DFT results

With r2SCAN+rVV10, we obtain for hexagonal Sc5Sn3O (P6_3/mcm) a B_0 of 94 GPa. With DFT-r2SCAN, we obtain for rhombohedral ordered Ga0.8Al0.2 (R-3) a D_calc of 5.36 g/cc, a cohesive energy per atom of 2.86 eV atom⁻¹ and a density of states at the Fermi energy of 0.367 per eV per atom. With DFT-r2SCAN, we obtain for monoclinic BiSn4PTe4 (C2/m) a formation enthalpy of -0.17 eV atom⁻¹. Calculations on monoclinic Mg8Ru5Os3B32 (Pm) (gap: HSE06, wavelength: 193, period: 100, width: 30, height: 150) with r2SCAN, with independent particles yield a real part of the film's complex refractive index at 193 nm of 2.01 and an extinction coefficient κ of the film at a wavelength of 193 nm of 1.87. With r2SCAN, from the optical spectrum, we obtain for rhombohedral LuTiN2 (R-3m) a plasma frequency of the conduction electrons of 5.42 eV. Calculations on hexagonal ScOsGe (P-62m) with DFT-r2SCAN yield a D_calc of 10.61 g/cc, an energy relative to competing phases of -60 meV/atom, a cohesive energy per atom of 6.04 eV atom⁻¹ and a density of states at the Fermi energy of 0.25 per eV per atom. Calculations on tetragonal BaPr2Te2F4 (I4/mmm) with DFT-HSE06 (remark: 4f levels left out) yield a calculated smallest valence-to-conduction band separation at the same k-point of 1.42 eV. With DFT-r2SCAN, we obtain for hexagonal Sc2AsSe (P6_3/mmc) an elastic shear modulus of 59 GPa and a Young's modulus (Y) of 145 GPa. Calculations on rhombohedral Mg3B4O (R-3m) with DFT-PBEsol yield a logarithmically averaged phonon energy ħω_log of 61.1 meV, a London magnetic penetration depth of the defect-free crystal of 50 nm, a clean-limit coherence length of 61 nm, a Fermi-surface variation of the superconducting energy gap Δ of 156 % and a λ_ep⟨(ħω)²⟩ of 2711 meV². With DFT-r2SCAN, we obtain for the (112) facet of tetragonal Mo2Si (I4/mcm) a surface energy per unit area of 2.48 J/m². Calculations on HfNbC2 (R-3m) with DFT-r2SCAN yield a formation enthalpy of -0.88 eV atom⁻¹. With r2SCAN, Reuss's bound at 300 K, we obtain for TbB3O6 (Ibam) a r2SCAN-calculated K_Reuss at 300 K of 147.0 GPa. With DFT-r2SCAN, we obtain for monoclinic NaSnBi3 (P2_1/m) a magnetic moment per atom of 0.00 μB per atom. With DFT-HSE06, we obtain for wolframite-type magnesium molybdate (remark: without LO-TO splitting) a maximum zone-center phonon frequency (no LO-TO splitting) of 933 1/cm. Calculations on orthorhombic Ra3GaN3 (Pnma) with DFT-r2SCAN yield a volume per atom of 25.1 Å³/atom. With DFT-HSE06, we obtain for MgGa2SnAs4 (I-42m) a calculated band gap of 1.17 eV. With G₀W₀@r2SCAN, with spin-orbit coupling where it matters, averaged at 300 K, over all directions, we obtain for rhombohedral GaAlO3 (R-3) an average hole effective mass (G0W0) of 1.92 m₀. Calculations on trigonal ordered Ga0.2Al0.8N (P3m1) with DFT-r2SCAN yield a D_calc of 3.87 g/cc, an energy relative to competing phases of 25 meV/atom and a cohesive energy per atom of 5.53 eV atom⁻¹. Calculations on monoclinic SrLaTiMoO6 (Pc) with r2SCAN+U yield a B_0 of 180 GPa. Calculations on rhombohedral Sc21Zr6N26 (R-3m) with DFT-r2SCAN yield an energy width ΔE of the transparent range above the lowest plasmon resonance of 0.00 eV, a width of the spectral range with hyperbolic behavior of 0.00 eV, a CIELAB chroma C*_ab of 18, a lightness L* of 39, a CIELAB a* of 2 and a CIELAB yellow-blue coordinate b* of -18. Calculations on the (210) facet of cubic RuTeSe (P2_13) with DFT-r2SCAN (remark: may be polar) yield a surface energy per unit area of 1.23 J/m². Calculations on monoclinic Be2SiS4 (P2_1) (temperature: 300) with Boltzmann equation in r2SCAN+rVV10 yield an isotropic average of the lattice thermal conductivity tensor at 300 K (Boltzmann transport, r2SCAN meta-GGA) of 14.53 W/(m K), a lowest directional κ_L at 300 K (r2SCAN+vdW) of 8.92 W/(m K), a ratio of the largest to the smallest principal lattice thermal conductivity at 300 K in r2SCAN with van der Waals interactions of 2.3, a mean fractional phonon linewidth ⟨Γ/ω⟩ at T = 300 K from vdW-corrected r²SCAN of 0.4 % and an off-diagonal share of the lattice thermal conductivity at 300 K from r2SCAN Boltzmann transport of 2.13 %. Calculations on galena (lead sulfide) with DFT-HSE06 yield a calculated band gap of 0.81 eV. Experimentally, it has a band gap of 0.41 eV (powder, diffuse reflectance). With DFT-r2SCAN, we obtain for trigonal Ti3W4Si4N13 (P-3m1) a width of the spectral range with hyperbolic behavior of 0.09 eV, a CIELAB chroma C*_ab of 7, a lightness L* of 61, a CIELAB a* of 5, a CIELAB yellow-blue coordinate b* of -5 and a lowest of the three principal plasma energies of 0.00 eV.